First-principles data

formula & symmetry & system & theory & remark & result & expt. \\
\hline
lithium oxide (Li$_{2}$O) & P4$_{2}$/mnm & (001) face, 13.8 Å thin film & PBEsol & - & surface energy 1.22 J/m² & - \\
Ta3Mo5 & I4/mmm & (100) surface, 11.2 Å film & PBEsol & doubtful & average DOS within approximately ±0.2 eV of the Fermi level 0.729 states/eV per atom & - \\
Cr$_{3}$WMo$_{2}$C$_{6}$ & P3m1 & $\mathrm{V_{C}}^{×}$ center (site 4 of 6), calculated in a cell of 48 atoms & PBEsol & - & average DOS within approximately ±0.4 eV of the Fermi level 0.363 states/eV per atom & - \\
wolframite-type magnesium molybdate & - & - & r2SCAN & - & electron effective mass 1.81 m0 & - \\
Rh$_{4}$CuZnGa$_{2}$ & P4/mmm & $\mathrm{Pt_{Cu}}$ center, sublattice concentration 1/4 & optB86b-vdW & doubtful: it includes the strain energy of another functional's geometry & ΔE$_{sub}$ 0.56 eV & - \\
YCo$_{2}$Ge$_{2}$ & P4/nmm & - & PBEsol & - & elastic tensor component C$_{33}$ 205.6 GPa; elastic tensor component C$_{44}$ 67.86 GPa; ν$_{VRH}$ 0.334; isotropic aggregate V$_{P}$ 5.382 km s⁻¹; aggregate shear-wave velocity V$_{S}$ 2.688 km s⁻¹; Debye temperature Θ$_{D}$ from the average sound velocity 362.5 K & YCo2Ge2 (I4/mmm): Debye temperature = 400 K (single crystal, calorimetric, relaxation calorimetry) \\
GeGa$_{4}$Se$_{7}$ & Pc & $\mathrm{Sb_{Se}}$ center (site 2 of 7), sublattice concentration 1/28 & HSE06 & - & ΔE$_{sub}$ 2.05 eV & - \\
Mn$_{5}$FeCo$_{6}$(010) surface & Cmmm & 6.0 Å thin film & r2SCAN+rVV10 & - & electron work function 4.51 eV & - \\
LaRhP & P6$_{3}$/mmc & - & PET-OMat-S (machine-learned potential) & - & atomic volume 20.7 A^3/atom & - \\
Pd4Cu3In2 & C2/m & - & HSE06 & - & average DOS within approximately ±0.2 eV of the Fermi level 0.271 states/eV per atom & - \\
FeCo5Ni12 & Cmmm & - & HSE06 & - & net magnetic moment μ 1.20 μB/atom & - \\
MgCdHg$_{3}$S$_{5}$(11$\bar{2}$0) surface & R3m & 8.3 Å thin film & r2SCAN+D3(BJ) & - & EA 4.47 eV & - \\